Calculated properties

WN (tungsten mononitride), (112̄0)-oriented slab, with a thickness of about 7 Å | GGA-PBE | workfunction 4.52 eV
(100)-oriented bct tin surface in I4/mmm, #139, 9.9 Å slab | GGA-PBEsol | workfunction 4.25 eV [measured: Sn (I41/amd): work function = 4.4 eV ((100) face)]
(112̄0)-oriented NbSiC₂ surface in R3m, #160, 8.0 Å slab | DFT-LDA | workfunction 4.34 eV
NbAs (niobium arsenide) in I4₁md, #109, (110)-oriented surface, 4.9 Å slab | GGA-PBE | workfunction 4.62 eV
GaP (gallium phosphide) in R3̄m, #166, (0001)-oriented surface, 19.3 Å slab | rSCAN | workfunction 4.82 eV [measured: GaP (F-43m): work function = 4.8 eV]
(100)-oriented SrCu₂O₃ surface in Cmmm, #65, 7.8 Å slab | DFT-LDA (remark: doubtful) | workfunction 4.51 eV
(101̄0)-oriented NiAs-type vanadium phosphide surface in P6₃/mmc, #194, 8.0 Å slab | rVV10 | workfunction 4.94 eV
Ni3In2Bi2 in C2/m, (001) surface, 15.4 Å film | r²SCAN | workfunction 3.90 eV
(112̄0)-oriented VNbN₂ surface in P3m1, #156, 6.2 Å slab | GGA-PBE | workfunction 4.15 eV
WP₂ (tungsten diphosphide) in Cmc2₁, #36, (010)-oriented surface, 22.3 Å slab | GGA-PBEsol | workfunction 4.95 eV
(0001)-oriented D019 WCo₃ surface in P6₃/mmc, #194, 6.1 Å slab | GGA-PBEsol | workfunction 5.21 eV
AgAl₃, (100)-oriented slab, ~10 Å thick ({111} of the parent cubic lattice), outermost Al replaced by Sn | r²SCAN | workfunction 4.10 eV
Sb₂Se₂Te, neutral point defect Va_Sb (next to 6 Se) in a sheet, -1.5% in-plane biaxial strain, 35-atom supercell | WC (remark: doubtful) | workfunction 5.61 eV
(100)-oriented Ag₂CuSn surface in Pmmn, #59, 9.4 Å slab | GGA-PBE | workfunction 4.47 eV
V2MnCo in P4/mmm, (110) surface, 6.1 Å film | r²SCAN (remark: doubtful) | workfunction 4.62 eV
(110)-oriented NiCu₅ surface in P4/mmm, #123, 7.1 Å slab | rSCAN | workfunction 4.75 eV
NaLiGaH2, (110) film, about 8 Å thick (on the ordered crystal's own axes), with Ag for the outermost Na | GGA-PBE | workfunction 3.36 eV
(100)-oriented WGeSi surface in I4mm, #107, 9.8 Å slab | optB88-vdW | workfunction 4.88 eV
(100)-oriented TaRuN surface in P4/nmm, #129, 6.0 Å slab | GGA-PBEsol | workfunction 3.95 eV
Mo₂N (dimolybdenum nitride) in R3̄m, #166, (101̄1)-oriented surface, 12.3 Å slab | rVV10 | workfunction 4.30 eV [measured: Mo2N (phase not stated): work function = 5.33 eV]
CuSnO₂ in P4mm, #99, atomically thin sheet, layer count 3 | rev-vdW-DF2 (remark: doubtful) | workfunction 5.44 eV
(010)-oriented PtPdGeSi surface in P2₁/m, #11, 7.2 Å slab | GGA-PBEsol | workfunction 4.74 eV
Zr2Ag, (001) film, about 12 Å thick | WC | workfunction 3.11 eV
ZrSiSe in P4/nmm, (100) surface, 12.6 Å film | GGA-PBEsol | workfunction 4.57 eV
TiSe (titanium monoselenide) in Pnma, #62, (010)-oriented surface, 3.4 Å slab | GGA-PBE | workfunction 3.97 eV
(112̄0)-oriented AlNb₂ surface in P6₃/mmc, #194, 7.0 Å slab | GGA-PBE | workfunction 4.26 eV
BC8, sheet, far pair | RPBE (remark: doubtful) | workfunction 5.37 eV
(100)-oriented TiNbO₄ surface in Cmmm, #65, 13.1 Å slab | GGA-PBEsol | workfunction 4.71 eV
CeAl₃ (cerium trialuminide) in Pm3̄m, #221, (111)-oriented surface, 9.9 Å slab | GGA-PBEsol | workfunction 3.47 eV
Mg2ZnSi2 in P2/c, (001) surface, 13.3 Å film | GGA-PBE | workfunction 3.38 eV
PdSe2 in Pa-3, (001) surface, 6.3 Å film | GGA-PBE | workfunction 5.12 eV [measured: PdSe2 (puckered pentagonal layered, Pbca): work function = 4.88 eV (film, 20 layers, Kelvin probe force microscopy)]
(010)-oriented PdNiGe₂ surface in Pmc2₁, #26, 12.0 Å slab | GGA-PBEsol | workfunction 4.35 eV